First-principles data

Within DFT (PBE), Ga4AsSb3 [P-43m] is found to have a K0 of 45 GPa.
Within HSE06@PBE, a sheet of ordered AlSe0.5S0.5 (biaxial in-plane strain ε = +1%) is found to have a calculated band gap of 2.77 eV.
BaZnF4 [Cmc21] (+0.5% uniaxial strain along [100]) was studied in r2SCAN meta-GGA, where its strain energy per atom equals 0.091 meV atom⁻¹ and its axial stress under uniaxial loading (tensile positive) equals 0.393 GPa.
PbFCl-type YOCl was studied in GW (G0W0 from PBE), where its calculated band gap equals 6.68 eV.
Within PBE+U, Ag2FeO2F [C2/m] is found to have a formation energy from the elements of -1.14 eV/atom.
BiFeO3 [R3c] ((0001) biaxial strain, ε = +1%) was studied in WC (remark: not the ground state), where its near-Fermi-level density of states (DOS, window half-width ≈ 0.2 eV) equals 0.612 states/eV per atom, its spin polarization around the Fermi energy equals -62.93 % and its maximum site-projected spin moment equals 2.794 μ_B. Experiment gives unstrained BiFeO3 (rhombohedrally distorted perovskite, R3c) an ordered moment of 4.11 μB (single crystal, for Fe).
Within DFT (PBEsol), α-NiS ((0001) biaxial strain, ε = -1.2%) is found to have a strain perpendicular to the (0001) plane of 1.236 %.
tetragonal WSi2 was studied in DFT-LDA, where its E − E(P6222) equals -67.07 meV atom⁻¹.
alpha-Ta2C [P-3m1] (-2.4% biaxial strain in the (0001) plane) was studied in DFT (PBEsol), where its volume equals 13.2 Å³/atom. Experimentally, unstrained Ta2C (P-3m1) has a volume of 13.77 Å³/atom (293 K, diffraction).
BiSbSeTe2 [P21/m] (ε_[100] = +2.4%, uniaxial) was studied in r2SCAN+rVV10, where its calculated band gap equals 0.00 eV.
ordered K0.5Na0.5TaO3 [P4/mmm] was studied in DFT (PBE), where its K0 equals 192 GPa.
Within DFT (PBE), NaLaHfPbO6 [F-43m] is found to have a formation energy from the elements of -2.30 eV/atom.
Within SevenNet-l3i5 (machine-learned potential), Mn2Ni4ZnSi [R-3m] is found to have a VRH shear modulus G of 35.29 GPa, a VRH-averaged elastic modulus E of 97.96 GPa, an elastic tensor component C11 of 239.0 GPa, an elastic tensor component C12 of 107.2 GPa, an elastic tensor component C13 of 92.27 GPa and an elastic tensor component C33 of 251.8 GPa.
wurtzite AlN [P63mc] (ε_[0001] = +0.5%, uniaxial) was studied in DFT (PBEsol), where its static dielectric constant κ equals 8.6. Experimentally, unstrained AlN (wurtzite, P63mc) has a static permittivity of 8.8.
tetragonal GeO2 was studied in PET-MAD-S 1.6 (machine-learned potential), where its lowest zone-center optical phonon frequency (negative if imaginary) equals 169.9 cm-1.
Within DFT (PBEsol), CoRh4Al5 [P4/m] (at 5 GPa) is found to have a volume of 12.5 Å³/atom.